DFT results

Crystal	Space group	Theory	Remark	Energy of formation [eV per atom]	experiment
MnNi4	I4/m	HSE06 hybrid DFT	doubtful: it relaxed to a cell whose proportions differ from the given one's by over 8%	-0.18	-
AlScZr$_2$	No. 25	SCAN	doubtful: it includes the strain energy of another functional's geometry	-0.21	-
NaInO$_2$	No. 160	r2SCAN meta-GGA	-	-1.86	-
HfGe$_3$Zr$_4$N$_2$	No. 69	MS-B86bl	-	-0.34	-
CsBe$_4$P$_3$	No. 123	r2SCAN meta-GGA	-	-0.46	-
TaSn3S5TeSe2	Pm	r2SCAN meta-GGA	doubtful: it includes the strain energy of another functional's geometry	-0.54	-
Cu2GeS3	Cmc21	GGA-PBEsol	-	-0.37	Cu2GeS3 (Cc): formation enthalpy = -0.369 eV per atom (by electromotive force measurements)
ZrV5O3	P31m	vdW-DF2	-	-1.36	-